Computed values

## ScCuGe (P6$_{3}$/mmc)
r2SCAN-L results
remark: doubtful: it includes the strain energy of another functional's geometry
E$_{form}$: -0.6 eV atom⁻¹

## Sb$_{3}$Se$_{3}$O (P6$_{3}$/m)
WC results
remark: doubtful: it includes the strain energy of another functional's geometry
E$_{form}$: -0.4 eV atom⁻¹

## C$_{18}$H$_{12}$ClN$_{3}$O$_{3}$ (P-1)
SevenNet-0+D3(BJ) (machine-learned potential) results
E$_{form}$: -0.2 eV atom⁻¹

## Ni5Cu (P-6m2)
r²SCAN results
E$_{form}$: 0.0 eV atom⁻¹

## WTi3Se8 (P-6m2)
r2SCAN+D3(BJ) results
E$_{form}$: -1.0 eV atom⁻¹

## Cs$_{2}$TaOCl$_{5}$ (I4mm)
MACE-MPA-0 (machine-learned potential) results
E$_{form}$: -2.0 eV atom⁻¹

## Ca$_{2}$SnO$_{4}$ (I4/mmm)
HSE results
E$_{form}$: -2.4 eV atom⁻¹

## LaSb (F-43m)
DFT-LDA results
remark: doubtful: it includes the strain energy of another functional's geometry
E$_{form}$: -0.6 eV atom⁻¹
measured: LaSb (Fm-3m): formation enthalpy -261.1 kJ/mol (300 K, direct-reaction isoperibol calorimetry)

## HgCd6Se5Te2 (R3m)
GGA-PBEsol results
E$_{form}$: -0.5 eV atom⁻¹

## TiV$_{3}$Cr$_{8}$ (P-4m2)
PET-OMat-S (machine-learned potential) results
E$_{form}$: 0.0 eV atom⁻¹

## BaSrHgGe (F-43m)
PET-OMAD-S (machine-learned potential) results
E$_{form}$: -0.6 eV atom⁻¹

## Y5AuIn4 (P4/mmm)
HSE results
remark: doubtful: it includes the strain energy of another functional's geometry
E$_{form}$: -0.7 eV atom⁻¹

## CrRu$_{4}$ (I4/m)
DFT-LDA results
remark: doubtful: it includes the strain energy of another functional's geometry
E$_{form}$: 0.1 eV atom⁻¹

## epsilon-Ti2N (P42/mnm)
MACE-MPA-0 (machine-learned potential) results
E$_{form}$: -1.4 eV atom⁻¹
measured: formation enthalpy -397.4 kJ/mol (handbook value quoted as experimental)

## MoRu5Si4 (P4/mmm)
GGA-PBEsol results
E$_{form}$: -0.6 eV atom⁻¹

## FeIr2Ga3 (P4/mmm)
r²SCAN results
E$_{form}$: -0.3 eV atom⁻¹